DFT results

crystal & symmetry & system & measured & method & calculated band gap [eV] \\
\hline
barium metastannate & #167 & - & BaSnO3 (perovskite, Pm-3m): band gap = 3.1 eV & PBEsol & 0.8 \\
Ga2AlN3 & #156 & P3m1-ordered, unlike-pair fraction 17% & Ga2AlN3 (alloy, P63mc): band gap = 4.09 eV (film, photoluminescence peak) & PBEsol & 2.3 \\